Simulation summary

| formula | symmetry | system | functional | remark | result | experimental value |
|---|---|---|---|---|---|---|
| Heusler LiNi2Ge | - | Zn_Ni defect, substitution level 1/16 | r²SCAN+rVV10 | - | average DOS within approximately ±0.4 eV of the Fermi level 0.537 states/eV per atom | - |
| Ti7Al | Fm-3m, #225 | Al_Ti^0 defect (next to 2 Al and 10 Ti), simulation box of 32 atoms | DFT-PBEsol | - | average DOS within approximately ±0.4 eV of the Fermi level 1.417 states/eV per atom | - |
| Ba6Sr8Ca | R-3, #148 | - | PET-OMAD-S (machine-learned potential) | - | average volume per atom 54.7 A^3/atom | - |
| Zr8Zn7Cu | Fd-3m, #227 | long dopant–dopant distance | DFT-r2SCAN | - | d_min(Cu–Cu) 5.744 angstrom | - |
| Ba2ScZrO6 | Fm-3m, #225 | Zr_i^0 defect, simulation box of 30 atoms | DFT-PBEsol | - | average DOS within approximately ±0.4 eV of the Fermi level 0.104 states/eV per atom | - |
| Y3Fe4Ga4 | I-42m, #121 | Ga_Fe^0 defect, simulation box of 33 atoms | DFT-r2SCAN | doubtful | total magnetization of the cell 27.06 μ_B | - |
| rock-salt AgCl | Fm-3m | (001) surface, 13.6 Å film | DFT (LDA) | - | computed band-gap energy 0.72 eV | bulk AgCl (Fm-3m): band gap = 3.0 eV |
| Pb2GeBr6 | P-31m, #162 | nanosheet, thickness of 4 layers | r²SCAN+rVV10 | - | valence band maximum below the vacuum level 6.39 eV | - |